hexagonal NaLiS<sub>2</sub> (P6<sub>3</sub>/mmc) was studied in r²SCAN, where its volume equals 19.4 Å³/atom.
Within PET-OMat-S (machine-learned potential), tetragonal Sr<sub>2</sub>TiVO<sub>6</sub> (P4/mmm) is found to have a volume of 12.1 Å³/atom.
monoclinic HfTi<sub>7</sub>Si<sub>8</sub> (Pm) (-1.6% uniaxial strain along [100]) was studied in r²SCAN, where its volume equals 14.9 Å³/atom.
In experiments on unstrained SiC (P63mc), the volume is 10.34 Å³/atom (diffraction). wurtzite silicon carbide (-0.75% biaxial strain in the (0001) plane) was studied in LAK, where its volume equals 10.3 Å³/atom.
Within r²SCAN, monoclinic ZrHfO<sub>4</sub> (P2<sub>1</sub>/c) is found to have a volume of 12.7 Å³/atom.
Sr2TiSnO6 (P4/mmm) was studied in PET-OMAD-S (machine-learned potential), where its volume equals 12.6 Å³/atom.
Within SevenNet-0 (machine-learned potential), Pb5SiC2 (P3m1) (-0.75% biaxial strain in the (0001) plane) is found to have a volume of 24.0 Å³/atom.
tetragonal Pt<sub>5</sub>GaP (P4/mmm) was studied in GGA-PBE, where its volume equals 15.4 Å³/atom.
trigonal Al₄TeSeS₂ (P3m1) was studied in PBE+D3(BJ), where its volume equals 24.3 Å³/atom.
Experiment gives MgF2 (P42/mnm) a volume of 10.88 Å³/atom (diffraction). Within PET-OMAD-S (machine-learned potential), rutile magnesium fluoride is found to have a volume of 11.0 Å³/atom.
HfTaNb2N4 (P2/m) (at 2.5 GPa) was studied in SCAN, where its volume equals 10.7 Å³/atom.
In the lab, ScRh3B (Pm-3m) shows a volume of 13.56 Å³/atom (diffraction). Within GGA-PBEsol, cubic perovskite ScRh<sub>3</sub>B is found to have a volume of 13.6 Å³/atom.